Computed values

1. Pb3Hf3N8 [Imm2]: PET-OMAD-S (machine-learned potential) (remark: without LO-TO splitting) highest Γ-point phonon frequency 735 cm⁻¹
2. alpha-quartz silica [P3₂21]: optB88-vdW (remark: doubtful: it includes the strain energy of another functional's geometry) relative energy vs. the I4/mmm polymorph -49.99 meV per atom
3. 21R-SiC [R3m], +2.4% biaxial strain in the (0001) plane: PET-OMat-S (machine-learned potential) cell volume per atom 10.9 Å^3/atom; vs expt.: unstrained SiC (P3m1): volume = 10.33 Å³/atom (diffraction)
4. IrCu₃Al₈ [C222], (001)-plane biaxial strain: +3%: PW91 DOS near EF (about ±0.4 eV) 0.417 states/eV per atom
5. Nb₂CAl MAX phase [P6₃/mmc]: LAK calculated band gap 0.00 eV; vs expt.: band gap = 0 eV (a metal, no gap)
6. Li₃Al₂ [R3̄m], (112̄0)-plane biaxial strain: +1.2%: DFT-r2SCAN calculated band gap 0.00 eV
7. α-GeTe [R3m], -1.5% biaxial strain in the (0001) plane: PET-OMat-S (machine-learned potential) lowest optical phonon frequency at Γ (imaginary shown as negative) 111.1 cm⁻¹
8. CuAu-I Al₀.₅Ga₀.₅As: GFN1-xTB (tight binding) cell volume per atom 22.8 Å^3/atom
9. Ni₃PbSn [R3̄m]: DFT-PBE cell volume per atom 16.5 Å^3/atom
10. InGaNSb [Pmm2]: DFT-PBEsol cell volume per atom 20.7 Å^3/atom
11. chalcopyrite-type zinc silicon phosphide: DFT-PBEsol lowest optical phonon frequency at Γ (imaginary shown as negative) 101.6 cm⁻¹
12. MnFe7 [Cmmm], -0.5% biaxial strain in the (010) plane: LDA (VWN) DOS near EF (about ±0.2 eV) 1.093 states/eV per atom, spin polarisation in the vicinity of the Fermi level 41.98 %, maximum local spin moment 2.120 μB
13. ZrTiN [Cmmm], -2% [010] uniaxial strain: DFT-PBE unit-cell parameter a 7.062 Å, b 7.519 Å, cell length c 3.191 Å, density 6.001 g/cm³, average distance from each atom to its closest neighbor 2.150 Å, shortest N nearest-neighbour distance 2.125 Å
14. Ti2Co12P7 [P-6]: DFT-PBE maximum local spin moment 0.790 μB
15. alpha-NiS [P63/mmc], +2.4% biaxial strain in the (0001) plane: DFT-r2SCAN lowest optical phonon frequency at Γ (imaginary shown as negative) 65.58 cm⁻¹
16. TaWS₂Se₂ [P6̄m2], (0001)-plane biaxial strain: -1.5%: PBE+D3(BJ) cell volume per atom 18.8 Å^3/atom
17. Y2InN3 [P-3m1], at 10 GPa: DFT-PBEsol unit-cell parameter a 3.362 Å, cell length c 7.965 Å, density 7.130 g/cm³, average distance from each atom to its closest neighbor 2.342 Å
18. AgInPCl [P6̄m2], pressure: 2 GPa: rVV10 DOS near EF (about ±0.2 eV) 0.503 states/eV per atom, Fermi-surface average of vF 5.424 10⁵ m/s
19. BaHfTi₂O₇ [Imma]: LAK calculated Eg^dir 3.117 eV
20. ZrTi₂VSi₄ [Pmm2], pressure: 8 GPa: DFT-PBEsol unit-cell parameter a 3.546 Å, b 7.249 Å, cell length c 4.413 Å, density 5.127 g/cm³, average distance from each atom to its closest neighbor 2.527 Å, shortest Zr nearest-neighbour distance 2.659 Å
21. wurtzite aluminum nitride [P6₃mc], -2.25% [112̄0] uniaxial strain: GW (G₀W₀@PBE) calculated Eg^dir 5.675 eV; vs expt.: unstrained AlN (wurtzite, P63mc): band gap = 6.1 eV (0 K)
22. Ba₆Y₂Fe₄O₁₅ [C2]: PBE+U cell volume per atom 16.9 Å^3/atom
23. Li3Bi [P63/mmc]: DFT-PBE (remark: doubtful) relative permittivity εr (electronic contribution, averaged over directions) 10.41, n_avg (long-wavelength limit, mean over directions) 3.226
24. Ti₃HfCN₃ [R3m], (0001)-plane biaxial strain: +1%: DFT-PBE cell volume per atom 10.5 Å^3/atom
25. SnSb₂Te₄ [I4̄m2]: PET-OMat-S (machine-learned potential) cell volume per atom 34.3 Å^3/atom; vs expt.: SnSb2Te4 (R-3m): volume = 31.94 Å³/atom (diffraction)
26. AlSc₂Ga₃N₆ [P3m1], -2% [0001] uniaxial strain: DFT-PBEsol electron effective mass m* 0.43 m0
27. TiMoRu₆ [P6̄m2]: MACE-MPA-0 (machine-learned potential) incompressibility 267 GPa
28. MnZnTe₂ [R3m]: MACE-MPA-0 (machine-learned potential) (remark: not the ground state) cell volume per atom 31.4 Å^3/atom
29. KF [Fm-3m], -2% uniaxial strain along [001]: r²SCAN+D3(BJ)-ATM lowest optical phonon frequency at Γ (imaginary shown as negative) 193.2 cm⁻¹, relative permittivity εr (electronic contribution, averaged over directions) 1.954, n_avg (long-wavelength limit, mean over directions) 1.398, ne − no 0.004; vs expt.: unstrained KF (Fm-3m): electronic permittivity = 1.86 (low temperature); unstrained KF (cubic, Fm-3m): refractive index = 1.35 (at 589 nm)
30. ordered Mg₀.₅Zn₀.₅Cl₂ [P4̄m2]: rev-vdW-DF2 incompressibility 18 GPa
31. InGa₂Al₂P₅ [Imm2], (010)-plane biaxial strain: -1.2%: vdW-DF-cx electron effective mass m* 0.29 m0
32. CoNi₃Si₄ [Pm], +3% [010] uniaxial strain: DFT-PBE DOS near EF (about ±0.2 eV) 0.295 states/eV per atom